Calculated properties

| Compound | Space group | System | Method | Remark | Formation energy [eV per atom] | experiment |
|---|---|---|---|---|---|---|
| indium gallium telluride InGaTe2 | I222, no. 23 | - | optB86b-vdW | doubtful: it includes the strain energy of another functional's geometry | -0.2 | - |
| strontium zirconium niobium oxide Sr2ZrNbO6 | Fm-3m, no. 225 | - | PBEsol | - | -3.1 | - |
| copper tin oxide CuSnO2 | P4mm, no. 99 | freestanding sheet, 1-layer slab | MACE-MPA-0 (machine-learned potential) | doubtful: it includes the strain energy of another functional's geometry | -1.0 | - |
| nickel aluminum arsenide Ni2AlAs | Pmc21, no. 26 | - | PBE | doubtful: it includes the strain energy of another functional's geometry | -0.4 | - |
| SnGeBi3SbSe8 | - | freestanding sheet | PBEsol | - | -0.3 | - |
| titanium tantalum silicide TiTaSi4 | C2/m, no. 12 | - | PET-OMAD-S (machine-learned potential) | - | -0.5 | - |
| HfNbC2 | R-3m | - | PBE | doubtful: it includes the strain energy of another functional's geometry | -0.8 | - |
| HfZrSe2Te2 | P2/m, no. 10 | - | r2SCAN | doubtful: it includes the strain energy of another functional's geometry | -1.3 | - |
| CdZn3O4 | Cm | - | MACE-MPA-0 (machine-learned potential) | - | -1.4 | - |
| scandium zirconium titanium oxide Sc4ZrTi2O12 | R-3, no. 148 | - | r2SCAN | doubtful: it includes the strain energy of another functional's geometry | -3.6 | - |
| aluminum indium nitride Al3InN4 | Pm-3m, no. 221 | - | PBE | doubtful: it includes the strain energy of another functional's geometry | -0.8 | - |
| TiSnS2Se2 | P2/m, no. 10 | freestanding sheet, 1-layer slab | PET-OMat-S (machine-learned potential) | doubtful: it includes the strain energy of another functional's geometry | -0.7 | - |
| yttrium scandium nitride YSc4N5 | Immm, no. 71 | - | PET-MAD-S 1.6 (machine-learned potential) | - | -2.1 | - |
| α-PbO2-type TiO2 | - | - | PBE | doubtful: it includes the strain energy of another functional's geometry | -3.0 | TiO2 (phase not stated): formation enthalpy -912 kJ/mol (rhombic form) |
| CsCl-type AgSc | - | - | WC | doubtful: it includes the strain energy of another functional's geometry | -0.3 | formation enthalpy -52.5 kJ/mol |
| Sc3InAlGaN6 | Cm, no. 8 | - | MACE-MPA-0 (machine-learned potential) | - | -1.1 | - |
| hafnium zirconium selenide HfZrSe6 | Pm, no. 6 | freestanding sheet, 1-layer slab | PET-OMAD-S (machine-learned potential) | doubtful: it includes the strain energy of another functional's geometry | -1.1 | - |
| Al3In3P4As2 | Cm, no. 8 | - | LAK | doubtful: it includes the strain energy of another functional's geometry | -0.5 | - |
| Ga5PAs2Sb2 | R3m | - | LDA | doubtful: it includes the strain energy of another functional's geometry | -0.2 | - |
| Sc4Sb4SeS5Te6 | - | freestanding sheet | PBE | doubtful: it includes the strain energy of another functional's geometry | -0.8 | - |
| tungsten molybdenum selenide WMo3Se8 | Pmm2, no. 25 | - | rev-vdW-DF2 | - | -0.7 | - |
| BaZrAl4Si3Ge | Pm, no. 6 | - | MACE-MPA-0 (machine-learned potential) | - | -0.2 | - |
| Si2GeSn | R3m, no. 160 | - | r2SCAN | doubtful: it includes the strain energy of another functional's geometry | 0.1 | - |
| titanium platinum silicide TiPtSi2 | Pmn21, no. 31 | - | PBEsol | - | -0.6 | - |
| cobalt nickel silicide CoNiSi2 | Pmm2, no. 25 | - | r2SCAN | doubtful: it includes the strain energy of another functional's geometry | -0.4 | - |
| intermetallic Ru2IrCo | I4/mmm, no. 139 | - | PBE | - | 0.1 | - |
| indium gallium sulfide InGaS3 | R32, no. 155 | - | SevenNet-l3i5+D3(BJ) (machine-learned potential) | - | -0.6 | - |
| calcium aluminum carbide CaAl2C2 | P2/m, no. 10 | - | PBE | - | 0.1 | - |
| intermetallic EuAl2Ga2 | I4/mmm, no. 139 | - | PBE | - | -0.4 | - |
| SiC | P63/mmc, no. 194 | - | LDA | - | 0.5 | SiC (β, cubic, F-43m): formation enthalpy -65.3 kJ/mol (298 K) |
| InGa2AlSb2As2 | Cm | - | LDA | - | -0.2 | - |
| SrSi2 | P4332 | - | revPBE | doubtful: it includes the strain energy of another functional's geometry | -0.4 | SrSi2 (I41/amd): formation enthalpy -120.9 kJ/mol, or -0.4177 eV/atom (298 K, Knudsen effusion mass spectrometry and weight loss) |